Calculated properties

According to r2SCAN meta-GGA, C14 Os2Sc has a density of states N(E) averaged over approximately EF ± 0.4 eV of 0.838 states/eV per atom. According to DFT (PBEsol), the (111) surface plane of cubic diamond (C) (film thickness: 8.2 Å, termination: H) has a centre-to-centre vertical distance between the film's highest and lowest atoms other than hydrogen of 6.630 Å and a shortest distance between non-H atoms of 1.529 Å. At the DFT (PBEsol) level, the (11-20) surface plane of CuAl in P-6m2, hexagonal (9.7 Å slab) shows an average nearest-neighbour interatomic distance of 2.481 Å, a distance between the top and bottom atomic planes of the slab of 8.349 Å and a smallest interatomic separation of 2.439 Å. At the DFT-LDA level, a neutral Al-on-Ca antisite defect (AlCa) in C15 Al2Ca (Al-rich limit, 24-atom supercell) shows a defect formation energy of 0.60 eV. According to PBE0@PBE, ordered Ga1.5Al0.5O3 in R3, rhombohedral has a calculated bandgap of 5.83 eV. Measurements on Ga1.5Al0.5O3 (alloy, monoclinic beta, C2/m) find a band gap of 5.15 eV (film, XPS energy loss onset). According to optB86b-vdW, the (111) surface plane of fluorite-type CoSi2 (18.6 Å slab) (remark: doubtful: it includes the strain energy of another functional's geometry) has a γ_surf of 1.73 J/m^2. According to DFT (PBE), the (11-20) surface plane of CoNiO2 in R-3m, rhombohedral (4.2 Å slab) has a density of states N(E) averaged over approximately EF ± 0.2 eV of 0.978 states/eV per atom. According to PBE+D3(BJ), ordered HgSe0.25S0.75 in P-43m, cubic has a calculated ε(lowest unoccupied) − ε(highest occupied) of 0.000 eV.